Calculations on MgZrN2 [I41/amd, no. 141] with r²SCANh yield an atomic volume of 11.4 Å^3/atom.
With r2SCAN, we obtain for TmPd6Bi [P4/mmm, no. 123] an atomic volume of 16.9 Å^3/atom.
Calculations on VFeSi [Ima2, no. 46] (nonmagnetic calculation) with r2SCAN yield an atomic volume of 11.8 Å^3/atom.
Calculations on Nd4NiGa18 [I4/mmm, no. 139] with r2SCAN yield an atomic volume of 19.1 Å^3/atom.
With r²SCAN+rVV10, we obtain for ZnSnBi2 [I-42d, no. 122] an atomic volume of 34.1 Å^3/atom.
Measurements on Sr3SiO5 (P4/ncc) find a volume of 14.44 Å³/atom (diffraction). With r2SCAN, we obtain for Sr3SiO5 [I4/mcm, no. 140] an atomic volume of 14.2 Å^3/atom.
With r2SCAN, we obtain for Co3Pb5Si [C2/m, no. 12] an atomic volume of 22.3 Å^3/atom.
With r2SCAN, we obtain for Ba2Ti6O13 [C2/m, no. 12] an atomic volume of 12.7 Å^3/atom.
Calculations on Cu5In [P-62m] with r2SCAN yield an atomic volume of 13.0 Å^3/atom.
In experiments on MnV2O4 (Fd-3m), the volume is 11.04 Å³/atom (diffraction). Calculations on MnV2O4 [I41/amd, no. 141] with r2SCAN yield an atomic volume of 10.9 Å^3/atom.
With r2SCAN, we obtain for Zr2AlSi2 [Immm, no. 71] an atomic volume of 17.2 Å^3/atom.
Calculations on K2Pd2Ge [I4/mmm, no. 139] with r²SCAN+rVV10 yield an atomic volume of 25.6 Å^3/atom.
With r2SCAN, we obtain for MgCr2S4 [C2/m] an atomic volume of 17.8 Å^3/atom.
With r2SCAN, we obtain for Bi6WO12 [R-3, no. 148] an atomic volume of 15.5 Å^3/atom.
Calculations on Pu2Cu7 [R-3m, no. 166] with r2SCAN yield an atomic volume of 15.4 Å^3/atom.
With r²SCAN+U, we obtain for YCoW2O8 [P-1, no. 2] an atomic volume of 11.7 Å^3/atom.
Measurements on CdC6H6O6N2·5H2O (C2/c) find a volume of 9.24 Å³/atom (293 K, diffraction). With r²SCAN+rVV10, we obtain for CdC6H6O6N2·5H2O [C2/c, no. 15] an atomic volume of 8.6 Å^3/atom.
Calculations on Ag7Te2Se2 [Cm, no. 8] with r2SCAN yield an atomic volume of 24.1 Å^3/atom.
With r2SCAN, we obtain for AgCd2AlO4 [I-42m] an atomic volume of 14.3 Å^3/atom.
With r2SCAN, we obtain for ZrMoN [P4/nmm, no. 129] an atomic volume of 13.5 Å^3/atom.
With r²SCAN+rVV10, we obtain for HoAgTe2 [P-421m, no. 113] an atomic volume of 28.8 Å^3/atom.
With r2SCAN, we obtain for Ti3SnO [Pm-3m, no. 221] an atomic volume of 14.9 Å^3/atom.
Calculations on Y15RuO16(O2)8 [Cm, no. 8] with r2SCAN yield an atomic volume of 12.8 Å^3/atom.
As measured, AgGaSe2 (I-42d) has a volume of 24.26 Å³/atom (diffraction). Calculations on chalcopyrite AgGaSe2 [I-42d] with r²SCANh yield an atomic volume of 24.8 Å^3/atom.
Calculations on La3Pd2Cu3 [P-62m] with r²SCAN+rVV10 yield an atomic volume of 21.5 Å^3/atom.
Calculations on CaMgTi2O6 [P42/nmc] with r2SCAN yield an atomic volume of 10.5 Å^3/atom.
Calculations on GeAs2 [Pbam] with vdW-DF-cx yield an atomic volume of 23.1 Å^3/atom.
With r2SCAN, we obtain for Cd2Zn2Te3Se [Cmm2, no. 35] an atomic volume of 30.2 Å^3/atom.
With r2SCAN, we obtain for ZnAl35As36 [P-3m1, no. 164] (nonmagnetic calculation) an atomic volume of 18.1 Å^3/atom.
With r2SCAN, we obtain for spinel Y2CdS4 [Fd-3m] an atomic volume of 25.4 Å^3/atom.
Calculations on Ni2GaO4 [Fd-3m, no. 227] with PBEsol yield an atomic volume of 9.7 Å^3/atom.
Calculations on Ni2Ge3O8 [C2/m, no. 12] with r2SCAN yield an atomic volume of 10.2 Å^3/atom.